Bi2Te3 in R-3m, no. 166, isolated sheet, 1-layer-thick film
functional: DFT (LDA)
ionization energy: 5.50 eV
experiment: Bi2Te3 (R-3m): ionisation energy = 5.3 eV (photoemission threshold)

(11-20)-oriented ordered Sn2.5Ge0.5C2 surface in R3m, no. 160, 7.5 Å thick film
functional: DFT (LDA)
ionization energy: 4.70 eV

(010)-oriented ordered Ga0.8Al0.2As surface in Cm, no. 8, 6.0 Å thick film
functional: DFT (r2SCAN)
ionization energy: 5.29 eV

(10-10)-oriented wurtzite MgTe surface in P6_3mc, no. 186, 7.9 Å thick film
functional: DFT-PBEsol
ionization energy: 5.90 eV

2H-MoTe2 in P63/mmc, sheet, 2 layers
functional: rev-vdW-DF2
ionization energy: 5.03 eV
experiment: MoTe2 (P63/mmc): ionisation energy = 4.9 eV ((0001) face, photoemission)

(0001)-oriented beta-Si3N4 surface, 5.8 Å thick film
functional: DFT (LDA)
ionization energy: 6.47 eV

(001)-oriented rock-salt YN surface in Fm-3m, no. 225, 12.3 Å thick film
functional: DFT-PBE
ionization energy: 3.21 eV

(001)-oriented ST12 Ge surface, 9.0 Å film with H-terminated surfaces
functional: DFT-PBE
ionization energy: 5.14 eV

B2NAs in C2/m, (010) surface, 5.3 Å film
functional: DFT (r2SCAN)
ionization energy: 5.46 eV

Zr4N4Cl3Br, neutral antisite bromine on the chlorine sublattice (Br_Cl) (site 2 of 2) in a sheet, calculated in a cell of 36 atoms
functional: HSE03
remark: doubtful
ionization energy: 7.13 eV

(100)-oriented GaKF4 surface in I-4m2, no. 119, 3.7 Å thick film
functional: LAK
ionization energy: 8.39 eV

NaAlAsI in Fmmm, (110) surface, 11.7 Å film
functional: DFT (LDA)
ionization energy: 4.41 eV

SnGeSe2 in Cmc21, (110) surface, 8.3 Å film
functional: DFT-PBE
ionization energy: 4.58 eV

(11-20)-oriented ordered Ga0.75Al0.25As surface in P3m1, no. 156, 10.0 Å thick film
functional: DFT (r2SCAN)
ionization energy: 5.44 eV

BN in Fmm2, no. 42, isolated sheet, 3 monolayers
functional: rev-vdW-DF2
ionization energy: 5.88 eV

(11-20)-oriented ordered Mg0.5Zn0.5Se surface in P3m1, no. 156, 8.2 Å thick film
functional: DFT-PBE
ionization energy: 6.02 eV

(010)-oriented ordered Ga0.5Al0.5As surface in Cm, no. 8, 6.0 Å thick film
functional: DFT (LDA)
ionization energy: 5.43 eV

Pt2HfS6 in C2/m, no. 12, isolated sheet, 1-layer-thick film
functional: DFT-PBE
ionization energy: 6.16 eV

(11-20)-oriented Ga5Sb4Bi surface in R3m, no. 160, 6.6 Å thick film
functional: DFT-PBE
ionization energy: 4.49 eV

BiSbSeTe2 in P2/m, no. 10, isolated sheet, 1-layer-thick film
functional: hybrid DFT (HSE06)
ionization energy: 5.45 eV

(010)-oriented ottemannite Sn2S3 surface, 5.7 Å thick film
functional: DFT-PBEsol
ionization energy: 5.91 eV
experiment: Sn2S3 (Pnma): ionisation energy = 4.66 eV (single crystal, XPS valence band edge and secondary electron cutoff)

BiSbS3 in C2/m, no. 12, isolated sheet, 2 monolayers
functional: r²SCAN+rVV10
ionization energy: 6.28 eV

Al3N2As, (100) thin film, thickness ≈ 10 Å, indices referred to the ordered cell, Sb substituted for the outermost As
functional: PBE+D4
ionization energy: 5.18 eV

(11-20)-oriented GaBN2 surface in R3m, no. 160, 4.3 Å thick film
functional: DFT-PBEsol
ionization energy: 5.03 eV